Calculated properties

Task: estimate the DFT (PBEsol) result for alpha-quartz SiO2 (space group P3121).
Answer: average volume per atom 12.9 Å³ per atom
Experimentally, it has a volume of 12.56 Å³/atom (diffraction).

Q: What does r2SCAN meta-GGA give for MgCu4Sn (space group F-43m) (-1% uniaxial strain along [110])?
A: The theoretical energy gap is 0.00 eV.

Task: estimate the DFT (PBE) result for ordered CdSe0.25Te0.75 (space group R3m) (at 6 GPa).
Answer: average volume per atom 30.7 Å³ per atom

Q: What does PET-OMAD-S (machine-learned potential) give for GaAl2P3 (space group I-4m2)?
A: The relative energy vs. C222 ordering is -0.741 meV atom⁻¹.

Q: What does PET-OMat-S (machine-learned potential) give for NaCl-type LuS (-2% biaxial strain in the (110) plane)?
A: The average volume per atom is 19.0 Å³ per atom.
In the lab, unstrained LuS (Fm-3m) shows a volume of 18.82 Å³/atom (diffraction).

Q: What does PET-OMat-S (machine-learned potential) give for SiC (space group Imm2) (-4.5% biaxial strain in the (001) plane)?
A: The average volume per atom is 10.3 Å³ per atom.
Measurements on unstrained SiC (R3m) find a volume of 10.33 Å³/atom (diffraction).

Q: What does DFT (PBEsol) give for Ba3B2As4 (space group P212121)?
A: The longest As–X distance (X = first-shell neighbor) is 1.874 angstrom.

Task: estimate the r2SCAN meta-GGA result for Ag3CuIn8 (space group C222).
Answer: longest Cu–X distance (X = first-shell neighbor) 2.897 angstrom